Calculated properties

Formula  Space group  Functional  Result  experiment
LuOs2Si2  I4/mmm  GGA-PBE  volume 16.5 A^3/atom  -
Sr2CoH5  I4mm, tetragonal  r²SCAN  electronic dielectric permittivity εel (r2SCAN meta-GGA) 8.68  -
CrTi2VO8  Cmmm, orthorhombic  r²SCAN  largest local moment 2.32 μB; volume magnetization μ0M 0.00 T; ferromagnetic stabilization energy relative to the lowest competing magnetic order -3 meV per magnetic atom  -
ThIrAs  P63mc, hexagonal  GGA-PBE  volume 21.3 A^3/atom  -
MoTcRuZn  P4/nmm  r²SCAN  volume 14.2 A^3/atom  -
SrLaCd  P4/mbm  r²SCAN  D_calc 4.95 g/cm3; ΔE vs. competing phases 92 meV per atom; cohesive energy (E_coh) 2.42 eV/atom; total density of states (TDOS) at EF 1.00 per eV per atom  -
Zr15O2  P-3  r²SCAN  formation energy per atom -0.67 eV/atom  -
Ba4Zr5O8N4  I4/mmm, tetragonal  HSE  calculated VBM–CBM gap 2.24 eV  -
CuPt-ordered InAlP2  R3m  HSE  calculated Eg (direct) 2.45 eV  In0.5Al0.5P (zincblende random alloy, F-43m): smallest direct gap = 2.6 eV (film, low-temperature optical absorption)
AlSi2O5(OH)  P-1, triclinic  r²SCAN+rVV10  volume 10.4 A^3/atom  -
Li9Mn2P4Cl  I4/m, tetragonal  r²SCAN+rVV10  net spin moment 0.00 μ_B/atom  -
FeNiPd  Imm2  r²SCAN  net spin moment 1.37 μ_B/atom  -
Pr2CoAlO6  R-3  r²SCAN  shear modulus G 108 GPa; modulus of elasticity 276 GPa  -
La2CuInSe3S2  Cmc21, orthorhombic  r²SCAN+rVV10  net spin moment 0.00 μ_B/atom  -
BaLa2S4  I-42d, tetragonal  r²SCAN  net spin moment 0.00 μ_B/atom  -
CdMn2Te4  Fd-3m, cubic  r²SCAN  largest local moment 4.15 μB; volume magnetization μ0M 0.45 T; unsigned degree of spin polarisation at EF 100 %; ferromagnetic stabilization energy relative to the lowest competing magnetic order 69 meV per magnetic atom  -